Computed values

Crystal	Space group	Case	Theory	Remark	Result	experiment
Ca1 Ga1 Pd1	No. 14	-	MACE-MPA-0 (machine-learned potential)	-	K0 47 GPa	-
Tm2O2Se (thulium oxyselenide)	No. 164	fixed Tm2O2S cell	r2SCAN	-	total magnetic moment per atom 0.80 μ_B/atom	-
Ga1 N4 Ti8	No. 87	-	MACE-MPA-0 (machine-learned potential)	-	elastic modulus C11 208.7 GPa; elastic modulus C12 194.4 GPa; elastic modulus C13 100.3 GPa; elastic modulus C33 342.4 GPa; elastic modulus C44 114.3 GPa	-
YFe2C6	P-31m	-	PBEsol	doubtful: the cell's symmetry or starting geometry may have kept it from a lower structure	enthalpy of formation 1.13 eV per atom	-
Cu1 In1 O6 Sn2	No. 146	-	r2SCAN	-	mean atomic volume 12.4 Å³/atom	-
Al3 Co1 Ir1 Ni1 Zr3	No. 174	under biaxial strain of +3.6% in the (0001) plane	HSE06	-	theoretical band gap 0.00 eV	-
V1 W1 Zn1	No. 156	-	MS-PBEl	-	theoretical band gap 0.00 eV	-
C4H5F3O3	No. 2	at p = 3 GPa	HSE06+D3	-	a 5.703 Å; lattice parameter b 5.690 Å; unit cell dimension c 8.959 Å; ρ 2.080 g cm⁻³; average nearest-neighbor distance 1.168 Å; shortest center-to-vertex distance in the C coordination polyhedron 1.083 Å	C4H5F3O3 (P-1): a = 5.863, b = 5.987, c = 9.609 Å (single crystal, 100 K, single-crystal X-ray diffraction, on the paper's own axes)
Ag3AuIn8	I4122	-	r2SCAN	-	enthalpy of formation -0.08 eV per atom	-
In5 Te6	No. 12	-	HSE06	-	enthalpy of formation -0.36 eV per atom	-
Bi1 N6 Nb2	No. 12	fixed Nb2BiO6 cell	OFR2	-	density of electronic states g(E) within roughly 0.2 eV on either side of the Fermi level 0.984 states/eV per atom	-
C1 Ge3 Si2	No. 156	under uniaxial strain of +3% in the [0001] direction, other dimensions fixed	PBEsol	-	theoretical band gap 0.00 eV	-
KAuCl4	P21/c	-	LDA	-	mean atomic volume 24.9 Å³/atom	volume = 27.61 Å³/atom (diffraction)
In2Si2O7 (indium disilicate)	No. 14	fixed Y2Si2O7 cell	r2SCAN	-	theoretical minimum direct band gap 2.795 eV	-
Hg1 K2 Si1 Te4	No. 121	under uniaxial strain of +1.5% in the [001] direction, other dimensions fixed	mBJ	-	average electron effective mass 0.43 m_e	-
Al1 P1 Rb1	No. 12	under uniaxial strain of +1.6% in the [010] direction, other dimensions fixed	DD-r2SCANH	-	theoretical band gap 1.35 eV	-